{"compound": "GeSb4Se7", "space_group": "P-3m1", "system": "+1.5% shear strain between [1-100] and [0001]", "method": "r2SCAN+rVV10", "strain energy per atom [meV per atom]": 0.436, "σ_shear [GPa]": 0.366}
{"compound": "Ag₂CuZn", "space_group": "P4mm, no. 99", "method": "DFT-LDA", "formation enthalpy [eV per atom]": -0.05}
{"compound": "AlTaO₄ (aluminum tantalate)", "space_group": "C2/m, no. 12", "system": "lattice fixed to that of GaTaO₄", "method": "r2SCAN meta-GGA", "nearest-neighbor distance averaged over all atoms [Å]": 1.893, "mean distance d_avg of the 6 nearest atoms from the Al site [Å]": 1.958}
{"compound": "LuCo₂BGe", "space_group": "I4mm, no. 107", "method": "DFT-LDA", "theoretical energy gap [eV]": 0.00}
{"compound": "BeCN2", "space_group": "I-4m2", "system": "at 10 GPa", "method": "PET-OMat-S (machine-learned potential)", "average volume per atom [Å3/atom]": 8.9}
{"compound": "LaScIn₂O₆", "space_group": "R-3, no. 148", "system": "lattice fixed to that of LaAlIn₂O₆", "method": "GW (G0W0@r2SCAN)", "theoretical lowest direct band-gap energy E_dir [eV]": 4.921}
{"compound": "LaAu2ZnCd", "space_group": "F222", "method": "r2SCAN meta-GGA", "average volume per atom [Å3/atom]": 22.2}
{"compound": "NbIrSi", "space_group": "F-43m, no. 216", "method": "DFT-LDA", "average volume per atom [Å3/atom]": 16.8, "experiment": "NbIrSi (Pnma): volume = 14.76 Å³/atom (diffraction)"}